DFT results

Compound	Space group	System	Method	Remark	Result	experiment
Mg₂Cd₃Se₃Te₂	R3m	-3% equibiaxial strain in (10-10)	r²SCAN	-	volume 29.5 Å³/atom	-
AgAlSiS₄	C2	-	HSEsol	-	computed smallest direct gap 3.188 eV	-
C₄Br₆	C2/m	-	DFT-LDA	-	lowest optical phonon at the zone centre (negative if imaginary) -27.62 cm⁻¹	-
Sc₃CoRh₂Pt₆	C2/m	-3.6% equibiaxial strain in (001)	r²SCAN	-	lattice constant a 9.316 Å; lattice constant b 5.376 Å; lattice constant c 6.986 Å; density 14.90 g/cm³; mean distance to the nearest neighbour 2.685 Å; shortest distance from Rh to its first shell of neighbours 2.682 Å	-
Pd8CuAuIn6	I4/mmm	-	GGA-PBEsol	-	formation energy -0.45 eV/atom	-
Cd₂Zn₂Se₃Te	C2	+0.5% equibiaxial strain in (001)	r²SCAN	-	hole mass (harmonic mean over directions) 0.243 m_e; energy relative to the unstrained cell 0.235 meV/atom; mean in-plane stress, positive in tension 0.368 GPa	-
ordered Cd₀.₂Zn₀.₈Te	R-3m	-	r²SCAN	doubtful	density of states within about 0.2 eV of the Fermi level 0.407 states/eV per atom	-
c-BN	-	-2% equibiaxial strain in (111)	GW (G₀W₀@PBE)	-	computed smallest direct gap 10.63 eV	BN (hexagonal (h-BN), P63/mmc): smallest direct gap = 6.4 eV (film, 300 K, photocurrent spectroscopy)
Sn₂ZrPbO₆	P4mm	-	GGA-PBEsol	doubtful	hole mass (harmonic mean over directions) 0.735 m_e	-
Ge2SeTe	-	sheet, +3% uniaxial strain along a shortest lattice vector, other dimensions held	DFT-LDA	doubtful	ionization potential 4.64 eV	-
Sn₃CGe₂	P-4m2	ε_[001] = -0.75%, uniaxial	PET-OMAD-S (machine-learned potential)	-	volume 23.7 Å³/atom	-
Y₂Pt₂Ga₃	C2/m	-	GAM	-	density of states within about 0.2 eV of the Fermi level 0.497 states/eV per atom	-
NbB₄	Immm	-	PET-OMat-S (machine-learned potential)	-	lowest optical phonon at the zone centre (negative if imaginary) 338.7 cm⁻¹	-
Mg2SnSiN4	I-4	-	GW (G₀W₀@r2SCAN)	-	computed band gap 3.70 eV	-
NaLiV₂Se₃S	C2/m	-1.5% equibiaxial strain in (001)	MACE-MPA-0 (machine-learned potential)	-	volume 18.1 Å³/atom	-
Mn₂Ir	C2/m	6 GPa	r²SCAN	-	volume 11.6 Å³/atom	-
C₆H₆Cl₆FeO₉Ru₂	P-1	-	TASK	-	largest spin moment on one atom 3.722 μB	-
TeAsI	P21/m	-1.2% biaxial strain in the (100) plane	r2SCAN+D3(BJ)	-	hole mass (harmonic mean over directions) 0.621 m_e; energy relative to the unstrained cell 1.682 meV/atom; mean in-plane stress, positive in tension -0.679 GPa	-
CoNi₂Pd	P4/mmm	-	GGA-PBEsol	-	volume 11.5 Å³/atom	-
AuS₂I	C222₁	-	DFT-LDA	doubtful: it relaxed to a cell whose proportions differ from the given one's by over 8%	hole mass (harmonic mean over directions) 1.161 m_e	-
ordered Cs₀.₅Rb₀.₅O	C222₁	ordered C2 structure with 75% unlike-atom pairs	TPSS	-	computed band gap 2.35 eV	-
β-Sn	I41/amd	+1.2% uniaxial strain along [001]	SCAN	-	density of states within about 0.2 eV of the Fermi level 0.458 states/eV per atom; mean Fermi velocity 12.97 10⁵ m/s	-
La₂CoGa₁₀	I4/mmm	-	MACE-MPA-0 (machine-learned potential)	-	formation energy -0.48 eV/atom	-
Pt₂NiPdO₈	P-1	-	rVV10	doubtful	hole mass (harmonic mean over directions) 1.893 m_e	-